| compound | space group | system | theory | remark | volume [Å³/atom] | experiment |
|---|---|---|---|---|---|---|
| PbSi₅C₃Ge₃ | P3m1, #156 | - | rSCAN | - | 16.0 | - |
| huanzalaite (magnesium tungstate) | - | under uniaxial strain of -0.75% in the [100] direction | PET-OMAD-S+D3(BJ) (machine-learned potential) | - | 10.7 | unstrained MgWO4 (P2/c): volume = 10.98 Å³/atom (diffraction) |
| Co₃NiSi₈ | Cmmm, #65 | - | GFN1-xTB (tight binding) | - | 13.9 | - |
| CdIn₆Ca₂ | P3̄m1, #164 | - | r2SCAN | - | 26.5 | - |
| Mo₆WTa₂ | C2/m, #12 | under uniaxial strain of -1% in the [001] direction | PBEsol | - | 15.7 | - |
| Ta3MnFe2 | P4/mmm | - | PBEsol | - | 13.9 | - |
| RbTe | Pbam, #55 | under uniaxial strain of +2.4% in the [100] direction | LDA | - | 36.4 | - |
| CoCrW | Imma, #74 | - | r2SCAN | - | 12.2 | - |
| Ir₃Ag₂Co₂ | Cm, #8 | (001) plane strained biaxially by +1.6% | SevenNet-0 (machine-learned potential) | doubtful: it relaxed to a cell whose proportions differ from the given one's by over 8% | 14.7 | - |
| selenium dioxide (SeO₂) | Pmc2₁, #26 | under 1 GPa pressure | PET-OMAD-S+D3(BJ) (machine-learned potential) | - | 13.0 | SeO2 (P42/mbc) at ambient pressure: volume = 14.65 Å³/atom (173 K, diffraction) |
| WRb₂ClI₂Br₃ | Fmm2, #42 | under uniaxial strain of -0.5% in the [100] direction | PET-OMAD-S (machine-learned potential) | - | 32.9 | - |
| CuBaSeF | P4/nmm, #129 | - | r2SCAN+D3(BJ) | - | 20.1 | - |
| La5Y3Sb8 | R-3m | - | HSE06 | - | 32.8 | - |
| Y₂SrBaO₅ | P1̄, #2 | (001) plane strained biaxially by +0.75% | PET-OMat-S (machine-learned potential) | - | 17.2 | - |
| Cu₃NiPt₂ | C2/m, #12 | - | PET-OMat-S (machine-learned potential) | - | 13.0 | - |
| K₂Ca₂SbBi | P4mm, #99 | - | SCAN+rVV10 | - | 39.2 | - |